Computed values

We ran DFT-LDA on B2 ruthenium aluminide (at 7.5 GPa) and found that its atomic volume is 12.5 Å^3/atom. As measured, RuAl (Pm-3m) at ambient pressure has a volume of 13.39 Å³/atom (diffraction).
When In2GaP2As (P3m1) is calculated with PET-MAD-S 1.6 (machine-learned potential), the atomic volume is 24.8 Å^3/atom.
When cubic germanium selenide is calculated with MS2, the atomic volume is 21.6 Å^3/atom. As measured, GeSe (Pnma) has a volume of 22.91 Å³/atom (diffraction).
When Pb4HgSnS6 (P-3m1) is calculated with DFT (PBEsol), the atomic volume is 24.8 Å^3/atom.
When monoclinic GeHf2N4 (P2_1/m, No. 11) is calculated with MACE-MPA-0 (machine-learned potential), the atomic volume is 14.7 Å^3/atom.
We ran PET-OMat-S (machine-learned potential) on trigonal KEuAu2As2 (P-3m1, No. 164) and found that its atomic volume is 26.2 Å^3/atom.
We ran DFT (PBE) on tetragonal Be2RuPt (P4/mmm, No. 123) and found that its atomic volume is 10.9 Å^3/atom.
We ran PET-OMat-S (machine-learned potential) on orthorhombic PtCo2Si6 (Immm, No. 71) and found that its atomic volume is 13.9 Å^3/atom.
We ran MEAM (force field) on orthorhombic zirconium (Zr) (Ibam, No. 72) and found that its atomic volume is 23.3 Å^3/atom. Experimentally, Zr (Im-3m) has a volume of 23.72 Å³/atom (diffraction).
We ran GFN1-xTB (tight binding) on orthorhombic Ti2CN (Pmm2, No. 25) and found that its atomic volume is 10.2 Å^3/atom.
We ran DFT (PBE) on double perovskite barium yttrium tantalate (Fm-3m, No. 225) (-2% [110] uniaxial strain) and found that its atomic volume is 15.3 Å^3/atom.
When orthorhombic K2SnTe3 (Cmce, No. 64) is calculated with PBE+D3, the atomic volume is 36.7 Å^3/atom. When it is measured, the volume is 36.01 Å³/atom (170 K, diffraction).
When orthorhombic Ti2N2O (Cmc2_1, No. 36) (+1% [100] uniaxial strain) is calculated with DFT (PBEsol), the atomic volume is 16.3 Å^3/atom.
When fluorite zirconia (at 3 GPa) is calculated with DFT (PBE), the atomic volume is 11.0 Å^3/atom. As measured, ZrO2 (Fm-3m) at ambient pressure has a volume of 10.99 Å³/atom (diffraction).
We ran PET-OMat-S (machine-learned potential) on monoclinic GaAl3N2P2 (Pm, No. 6) and found that its atomic volume is 15.2 Å^3/atom.
When Ti3W3Ir2 (Pmm2) (-1.2% biaxial strain in the (001) plane) is calculated with MACE-MPA-0 (machine-learned potential), the atomic volume is 15.2 Å^3/atom.